Simulation summary

## HgZn2Te2S (#36)
G0W0 with spin-orbit coupling results
theoretical band gap: 1.61 eV

## TlBiSe2 (#166)
HSE06 results
theoretical band gap: 0.50 eV

## HfWO4 (#65)
HSE06 results
theoretical band gap: 0.73 eV

## NaBaBS3 (C2/m)
r2SCAN+rVV10 results
theoretical band gap: 2.54 eV

## MgV2O5 (Pmmn)
r2SCAN+U results
theoretical band gap: 1.87 eV

## Ti2NbSi2 (#127)
r2SCAN results
theoretical band gap: 0.00 eV

## Mg2TiO4 (#95)
r2SCAN results
theoretical band gap: 3.97 eV

## enargite-type Cu3PSe4
DD-r2SCANH with spin-orbit coupling results
theoretical band gap: 0.79 eV
experiment: band gap 1.4 eV (powder, 295 K, diffuse reflectance)

## dehydroxylated pyrophyllite (Al2Si4O11) (#2)
r2SCAN+rVV10 results
theoretical band gap: 4.82 eV

## CeMn2SnO6 (R3)
r2SCAN+U results
theoretical band gap: 1.22 eV

## ScHf3N2 (#164)
r2SCAN results
theoretical band gap: 0.00 eV

## LiMgSbO4 (#74)
HSE06 results
theoretical band gap: 4.47 eV

## RaSbO2Br (#63)
HSE06 results
theoretical band gap: 3.66 eV

## PbZrO4 (#65)
G0W0 with spin-orbit coupling results
theoretical band gap: 2.62 eV

## Hg3In2Se6 (#146)
HSE06 results
theoretical band gap: 0.95 eV

## RhRuO4 (#65)
r2SCAN results
theoretical band gap: 0.00 eV